Ga2Se3 (Pnma), on the lattice of Sb2Se3; PBE0; computed band gap Eg 2.00 eV [observed: unstrained Ga2Se3 (β, Cc): band gap = 2.04 eV (77 K, indirect, electroabsorption)]
La3Y2LuSb3Bi3 (Cm); DFT-PBEsol; electronic DOS in a window of about ±0.4 eV centered on the Fermi energy 0.194 states/eV per atom
OPt3S2SeTe2 (No. 8); DFT-PBEsol; speed of sound (longitudinal, polycrystalline) 3.152 km s⁻¹; vt (polycrystal) 1.849 km s⁻¹; Debye temperature from elastic wave velocities 227.2 K
ordered AgGeSiAs2.5P0.5 (No. 1); optB86b-vdW; electronic DOS in a window of about ±0.4 eV centered on the Fermi energy 0.189 states/eV per atom
AlB3N4 (No. 6), -0.5% uniaxial strain along [001]; r2SCAN+rVV10; energy relative to the unstrained structure 0.298 meV atom⁻¹; σ (uniaxial, tension positive) -1.736 GPa
AlInO6W (No. 149), -2% biaxial strain in the (10-10) plane; PBE0; computed band gap Eg 4.46 eV
HfV2 (No. 139); DFT-HSE06; atomic volume 16.3 Å³ per atom [observed: HfV2 (Fd-3m): volume = 16.97 Å³/atom (diffraction)]
AsCdPSi (No. 24); DFT (LDA); computed band gap Eg 1.15 eV
ordered Ga0.75Al0.25P0.25As0.75 (No. 160), -1.2% biaxial strain in the (11-20) plane; PET-OMAD-S (machine-learned potential); lowest zone-center optical phonon frequency (negative if imaginary) 44.60 cm^-1
As2Bi3La6Sb (No. 12); DFT-PBEsol; atomic volume 32.6 Å³ per atom
As2GeZn (No. 115); rev-vdW-DF2; electronic DOS in a window of about ±0.2 eV centered on the Fermi energy 0.061 states/eV per atom
Ga2BAlN3As (Pm); DFT-HSE06; hole eff. mass (directional harmonic avg.) 0.346 mₑ; VRH shear modulus G 107.7 GPa; E_VRH 268.1 GPa; maximum zone-centre vibrational frequency of the computational cell 888.9 cm^-1; VRH Poisson's ratio 0.244; speed of sound (longitudinal, polycrystalline) 7.853 km s⁻¹
D019 Mg3Y; DFT-PBEsol; atomic volume 24.4 Å³ per atom
F6LiRu (No. 148); SevenNet-l3i5 (machine-learned potential) (remark: without LO-TO splitting); highest phonon wavenumber at q = 0 (without LO–TO splitting) 633 cm^-1
Ta2Se (P4/nmm), -2.4% uniaxial strain along [110]; r2SCAN+D3(BJ) (remark: without LO-TO splitting); highest phonon wavenumber at q = 0 (without LO–TO splitting) 216 cm^-1
Cl4K2Se (No. 139); DFT-r2SCAN (remark: doubtful); hole eff. mass (directional harmonic avg.) 5.676 mₑ
TaTiSi4 (C2/m); DFT-r2SCAN; E_form -0.34 eV atom⁻¹
AgCoV4 (No. 123), on the lattice of Ti4CoAg; DFT-r2SCAN; lowest zone-center optical phonon frequency (negative if imaginary) -122.2 cm^-1
ordered Ga0.5Al1.5PBi (No. 160), +1.5% biaxial strain in the (0001) plane; DFT-r2SCAN; atomic volume 26.5 Å³ per atom
ordered Ga0.75Al0.25As0.25Sb0.75 (No. 8); r2SCAN+D3(BJ); computed min. direct gap 0.459 eV
ordered Mg0.25Hg0.75S0.5Te0.5 (No. 6), -0.8% biaxial strain in the (001) plane; DFT-r2SCAN; energy relative to the unstrained structure 0.711 meV atom⁻¹; mean in-plane stress (negative in compression) -0.474 GPa
AsBiO6Sr (No. 149), +2.4% biaxial strain in the (0001) plane; BLYP; computed min. direct gap 1.077 eV
AgTiZr (No. 107), -2% uniaxial strain along [100]; PBEsol+DMFT; largest screened d-shell local moment in the paramagnetic phase 0.157 μB; largest instantaneous d-shell magnetic moment 1.662 μB; mass enhancement m*/m 1.123
Zr3GeO8 (Pmmm); DFT-r2SCAN; me* 0.39 mₑ
ordered RuAl0.5Ga0.5 (No. 123); DFT-HSE06; Debye temperature from elastic wave velocities 490.0 K
Cl4CsPdRb (No. 47); N12; Debye temperature from elastic wave velocities 138.9 K
Ta3W2 (No. 12); OFR2; electronic DOS in a window of about ±0.2 eV centered on the Fermi energy 0.835 states/eV per atom
Cu2HgSe3SnTe (No. 8), -1.5% biaxial strain in the (010) plane, other dimensions held; HISS+SOC (remark: doubtful); computed band gap Eg 0.54 eV
ordered In0.25Ga0.5Al0.25P (No. 38); DFT-r2SCAN (remark: doubtful: two programs disagree under PBEsol); E_form -0.52 eV atom⁻¹
L12 NbRu3 (No. 221), -2.4% biaxial strain in the (111) plane, other dimensions held; DFT-PBEsol (remark: without LO-TO splitting); highest phonon wavenumber at q = 0 (without LO–TO splitting) 245 cm^-1
ordered Ba0.8Ca0.2Te (No. 139); DFT-PBEsol; elastic stiffness coefficient c13 9.64 GPa; elastic stiffness coefficient c33 80.41 GPa; elastic stiffness coefficient c44 11.65 GPa; VRH Poisson's ratio 0.264; speed of sound (longitudinal, polycrystalline) 3.361 km s⁻¹; vt (polycrystal) 1.903 km s⁻¹
MgZn4Te5 (R-3m); mBEEF; electronic DOS in a window of about ±0.2 eV centered on the Fermi energy 0.360 states/eV per atom